Computed values

Compound & Symmetry & Case & Method & Remark & Result & experimental value \\
\hline
CaTiO2Se & P3m1 & - & r2SCAN & doubtful & electron effective mass 1.90 m0 & - \\
MgZn3O4 & Cm & +3% equibiaxial strain in (001) & PW91 & - & cell volume per atom 12.7 Å3/atom & - \\
TiNb2N3 & C2/m & Immm ordering & PBE & - & cell length a 5.331 angstrom; b 9.328 angstrom; lattice parameter c 5.337 angstrom; density 7.333 g/cm³; average distance from each atom to its closest neighbor 2.150 angstrom & - \\
WMoSe4 & Pmma & +3% equibiaxial strain in (100) & GW (G0W0@PBEsol) & - & calculated minimum direct band gap 1.502 eV & unstrained WMoSe4 (alloy, P63/mmc): smallest direct gap = 1.6 eV (80 K, reflectance) \\
BaSrSn2Se6 & Imm2 & - & PBEsol & - & ΔEf -0.92 eV atom⁻¹ & - \\
HfV3O8 & Cmmm & - & PBE & - & near-Fermi-level density of states (DOS, window half-width ≈ 0.4 eV) 0.420 states/eV per atom; spin polarization P close to the Fermi level 94.22 %; largest local magnetic moment (spin contribution) 1.051 μB & - \\
YSc2In2N5 & Imm2 & +1.6% equibiaxial strain in (001), other strain components zero & PBEsol & - & average distance from each atom to its closest neighbor 2.289 angstrom; shortest center-to-vertex distance in the In coordination polyhedron 2.312 angstrom; d_max from In to its first coordination shell 2.407 angstrom & - \\
CdBe3SSe3 & R3m & - & WC & - & cell volume per atom 18.8 Å3/atom & - \\
c-hafnium dioxide & - & - & PBE & - & cell volume per atom 11.0 Å3/atom & volume = 11.15 Å³/atom (diffraction) \\
BaPSe3 & P2_1/c & uniaxial strain ∥ [001]: +0.8% & PET-OMat-S (machine-learned potential) & - & energy difference ΔE with respect to the unstrained lattice 0.244 meV atom⁻¹; stress along the uniaxial loading direction (positive for tension) 0.333 GPa & - \\
CoAg & P-6m2 & - & PBEsol & doubtful: it includes the strain energy of another functional's geometry & ΔEf 0.48 eV atom⁻¹ & - \\
W2CoNi & P4/mmm & - & LDA & not the ground state & near-Fermi-level density of states (DOS, window half-width ≈ 0.2 eV) 1.217 states/eV per atom; average Fermi velocity 2.755 10⁵ m/s; largest local magnetic moment (spin contribution) 0.000 μB & - \\
Zr2TiSiO8 & I-4m2 & +2% equibiaxial strain in (001) & MACE-MPA-0 (machine-learned potential) & - & energy difference ΔE with respect to the unstrained lattice 8.891 meV atom⁻¹; average in-plane stress (σxx + σyy)/2 (tensile > 0) 5.656 GPa & - \\
TaMoS2Se2 & P3m1 & - & PBE+D3(BJ) & - & cell volume per atom 19.3 Å3/atom & - \\
Al4PAs3 & Pmm2 & - & PBEsol & - & frequency of the lowest Γ-point optical mode (negative values denote imaginary frequencies) 84.53 cm⁻¹ & - \\
FePtPdNi & Pmmm & - & LDA (VWN) & - & magnetic moment per atom 1.14 μ_B/atom & - \\
Cu2NF & P-4m2 & +3% equibiaxial strain in (001), other strain components zero & PBE & - & average distance from each atom to its closest neighbor 1.989 angstrom; shortest center-to-vertex distance in the N coordination polyhedron 1.907 angstrom; d_max from N to its first coordination shell 1.907 angstrom & - \\
cubic barium zirconium oxide & - & - & GW (G0W0@PBEsol) & - & calculated minimum direct band gap 4.949 eV & smallest direct gap = 4.89 eV (cubic perovskite, UV-visible transmittance) \\
Sn2Si3Ge5 & I-4m2 & +1.2% equibiaxial strain in (001) & rSCAN & - & average in-plane stress (σxx + σyy)/2 (tensile > 0) 1.502 GPa & - \\
PbGe3 & Cm & - & PBEsol & - & near-Fermi-level density of states (DOS, window half-width ≈ 0.4 eV) 0.157 states/eV per atom; Voigt–Reuss–Hill shear modulus 22.90 GPa; polycrystalline Young's modulus (Hill) 59.26 GPa; Voigt-Reuss-Hill Poisson ratio ν_VRH 0.294; longitudinal wave velocity of the polycrystalline aggregate 3.534 km/s; aggregate shear-wave velocity VS 1.909 km/s & - \\
PdNi & R-3m & started as R-3m & MEAM (force field) & - & cell volume per atom 13.1 Å3/atom & - \\
gallium(III) antimonide-I & - & - & PBE & - & ΔEf -0.16 eV atom⁻¹ & formation enthalpy = -41.9 kJ/mol, or -0.217 eV per atom \\
La2AuCoSb4 & P-4m2 & +1.5% biaxial strain in the (001) plane, other dimensions held & LDA & - & calculated band gap Eg 0.00 eV & - \\
8H-zinc(II) sulfide & - & -1% equibiaxial strain in (0001) & PBE & - & electron effective mass 0.17 m0 & unstrained ZnS (phase not stated): electron mass = 0.28 m_e (at Γ) \\
2H-copper(I) aluminate & - & -2.4% equibiaxial strain in (0001) & PBE & - & strain perpendicular to the (0001) plane 0.742 % & - \\
CdHgZnS3 & Imm2 & - & revTPSS & doubtful: it includes the strain energy of another functional's geometry & ΔEf -0.42 eV atom⁻¹ & - \\
NiCuSn2 & P-6m2 & - & PBE & without LO-TO splitting & highest phonon wavenumber at q = 0 (without LO–TO splitting) 217 cm⁻¹ & - \\
B8N5P3 & P3m1 & - & r2SCAN+D3(BJ) & - & ΔEf -0.42 eV atom⁻¹ & - \\
Cs2Au2Br5F & Fmm2 & - & PET-MAD-S 1.6 (machine-learned potential) & - & ΔEf -1.27 eV atom⁻¹ & - \\
B3AsSb2 & I-4m2 & - & PBEsol & - & frequency of the lowest Γ-point optical mode (negative values denote imaginary frequencies) 115.8 cm⁻¹ & - \\
TeMoO6 & P4/mmm & - & WC & doubtful: it includes the strain energy of another functional's geometry & ΔEf -1.23 eV atom⁻¹ & - \\
W2F5 & C2/c & - & LDA & - & cell volume per atom 12.7 Å3/atom & - \\